Calculated properties

* Nb2MnSr3O9 (P321): r²SCAN+U largest atomic magnetic moment 4.16 μB, magnetization 0.00 T, energy advantage of parallel spin alignment over the best alternative arrangement -4 meV per magnetic atom
* ilmenite-type manganese metagermanate, start: HSE06: spin-polarised G0W0 from HSE06 energy of the lowest unoccupied d state relative to the CBM (G0W0 on HSE06) 2.50 eV
* Pd3Cs2Se5 (Cm): HSEsol mean atomic volume 31 Å3/atom
* LaWN3 (R-3c), no spin: PBE elastic shear modulus 59 GPa, modulus of elasticity 163 GPa
* HfIBr (Pnma): r²SCAN+rVV10 ρ 7.56 g/cm³, E_hull (compound itself excluded from the hull) 58 meV/atom, cohesive energy Ec 4.29 eV atom⁻¹
* Pb3La2Sr3 (P6_3/mcm): r2SCAN theoretical energy band gap 0.0 eV
* BiTeF (P3m1): HSE06 theoretical energy band gap 1.6 eV
* Pd3PbO6 (Cmmm): r2SCAN E_form -0.7 eV atom⁻¹
* TiAlO3 (R32): r2SCAN (remark: the magnetic order is undecided) total magnetic moment per atom 0.0 μB/atom
* VNiBaS3 (Cmcm), non-spin-polarized: r2SCAN elastic shear modulus 45.9 GPa, modulus of elasticity 116 GPa
* CaTe2 (Pnnm): PBE E_form -1.0 eV atom⁻¹
* Pt6CrGe (Fm-3m): PBE ρ 17.55 g/cm³, E_hull (compound itself excluded from the hull) 43 meV/atom, cohesive energy Ec 5.37 eV atom⁻¹, density of states at the Fermi level 0.85 per eV per atom
* BiPd (P6_3/mmc): r2SCAN ρ 11.57 g/cm³, E_hull (compound itself excluded from the hull) -47 meV/atom, cohesive energy Ec 3.49 eV atom⁻¹, density of states at the Fermi level 0.42 per eV per atom; vs measured: density 11.88 g/cm³ (sobolevskite, X-ray density)
* TiHfSr2O6 (Pc): r2SCAN E_form -3.5 eV atom⁻¹
* WVKCl6 (P1), transition: Néel: r²SCAN linear response width of the magnon spectrum calculated by linear response 128 meV, magnon velocity from linear response 57.5 km s⁻¹
* AuHg2AgO4 (P-1): HSE06 theoretical minimum vertical gap between the valence and conduction bands 1.66 eV
* Al2GdLaO6 (Pmn2_1): r2SCAN total magnetic moment per atom 0.7 μB/atom
* Bi2Au3Rb3 (R-3m): r2SCAN theoretical energy band gap 1.2 eV
* Tl2Sn2S5 (C2/c): r²SCAN+rVV10 E_form -0.5 eV atom⁻¹
* SrEu(CO3)2 (P3m1): r2SCAN ρ 4.62 g/cm³, E_hull (compound itself excluded from the hull) 35 meV/atom, cohesive energy Ec 6.02 eV atom⁻¹
* Sn4Rh6B (P-6m2): r2SCAN mean atomic volume 17 Å3/atom; vs measured: Sn4Rh6B (P63/mmc): volume 16.88 Å³/atom (diffraction)
* sodium tetrafluoroferrate (P2_1/c): r2SCAN total magnetic moment per atom 0.0 μB/atom
* FeMg2O3 (C2/m): PBE0 Eg^PBE0 2.81 eV
* TaIrBa2S6 (P-3m1), element: Ba: PBEsol, harmonic softest optical mode frequency at q = 0 in GGA-PBEsol (negative if unstable) 43 cm-1, highest Γ-point phonon frequency without LO-TO splitting (PBEsol) 392 cm-1, PBEsol-calculated frequency of the lowest-lying cell-doubling phonon (negative for an unstable mode) -42 cm-1, largest imaginary phonon frequency from PBEsol (shown as negative, 0 if none) -42 cm-1, upper edge of the PBEsol phonon spectrum 392 cm-1
* SrRb2P4O12 (I-4): HSE06 theoretical minimum vertical gap between the valence and conduction bands 7.63 eV
* ScRuGe (P-62m): r2SCAN total magnetic moment per atom 0.0 μB/atom
* MnK2Se4 (I-42d): r2SCAN mean atomic volume 32 Å3/atom
* BiGdTe (I4/mmm): r²SCAN+rVV10 E_form -1.2 eV atom⁻¹
* LiBaBr3 (Pnma): HSEsol E_form -2.1 eV atom⁻¹
* Be2W2C3 (R-3m): r2SCAN theoretical energy band gap 0.0 eV
* MnOHCl (Pmn2_1): r²SCAN+U+rVV10 largest atomic magnetic moment 4.24 μB, magnetization 0.00 T, energy advantage of parallel spin alignment over the best alternative arrangement -29.6 meV per magnetic atom
* NbSrNa3O5 (C2/m): r²SCAN+rVV10 mean atomic volume 14 Å3/atom